Calculated properties

V2Co (space group I4/mmm) by DFT (r2SCAN) → density 7.17 g/cm3, decomposition energy ΔEd (compound minus competing phases) 78 meV atom⁻¹, cohesive energy of the solid 4.77 eV per atom, DOS at the Fermi level 1.00 per eV per atom
tantalum osmium boride (TaOsB) (space group Pmma, no. 51) by r²SCAN+rVV10 → enthalpy of formation -0.61 eV per atom
copper iridium oxide (Cu2IrO5) (space group C2/c, no. 15) by DFT (r2SCAN) → elastic shear modulus 59 GPa, Young's modulus 157 GPa
kesterite CZTS by hybrid DFT (HSE06) → computed smallest direct band-gap energy Eg,dir 1.31 eV, computed SOC-corrected band gap 1.31 eV
gadolinium cobalt boride (GdCo4B4) (space group P42/nmc, no. 137) by DFT (r2SCAN) → bulk elastic modulus 236 GPa
beta-silver aluminate by hybrid DFT (HSE06) → mean atomic volume 12.8 Å³ per atom; vs experiment: volume 12.73 Å³/atom (diffraction)
NaPtCu intermetallic (space group P4/nmm, no. 129) by r²SCAN+rVV10 → net spin moment 0.00 μ_B/atom
ordered In0.875Al0.125Sb (space group F-43m, no. 216), Zn_i defect by the study of a defect in HSE06 (with r²SCAN+rVV10's lattice and size correction) → ionisation energy of the defect's deepest level with respect to the nearer band edge (HSE06) 0.20 eV
kotulskite (PdTe) (space group P63/mmc), interstitial He by DFT (r2SCAN) → interstitial helium binding energy -1.27 eV, volume occupied by a single inserted He atom 5.0 Å³, change in total magnetization of the cell upon insertion of one He atom 0.00 μB
Ca3GeSi2O9 (space group P-1, no. 2) by DFT (r2SCAN) → ε∞ (r2SCAN) 2.79
chalcopyrite MgSnAs2 (space group I-42d) by r²SCAN+rVV10 → density 4.44 g/cm3, decomposition energy ΔEd (compound minus competing phases) -24 meV atom⁻¹, cohesive energy of the solid 3.25 eV per atom
TlBi2 (space group P6/mmm) by r²SCAN+rVV10 → computed band gap 0.00 eV; vs experiment: band gap 0 eV (a metal, no gap)
layered monoclinic germanium diselenide by r²SCAN+rVV10 → bulk elastic modulus 14 GPa
Ca11(CN2)2N6 (space group P42/mnm, no. 136), (001) slab by G0W0 from r²SCAN, with the vacuum from r²SCAN (remark: about 0.7 eV more on a face of like energy; a learned potential puts a cut that couldn't be used 0.33 J/m² lower) → depth of the G0W0 conduction band minimum below the vacuum level at the most stable surface 1.58 eV, ionisation potential of the most stable crystal face from one-shot GW 3.55 eV
cadmium zinc selenide (CdZn2Se3) (space group Cc, no. 9), Cu_Cd defect by the study of a defect (r²SCAN+rVV10, against HSE06's band edges, with one trapped carrier's self-interaction removed) → E_form (mid-gap Fermi level, growth conditions favoring the defect) 0.31 eV, formation energy of the defect on its preferred site (Fermi level at midgap, most favourable chemical potentials) 0.31 eV
indium tin oxide (In4Sn3O12) (space group P-1, no. 2), V_In^{0} defect, In-rich conditions by DFT (r2SCAN) → formation enthalpy 7.78 eV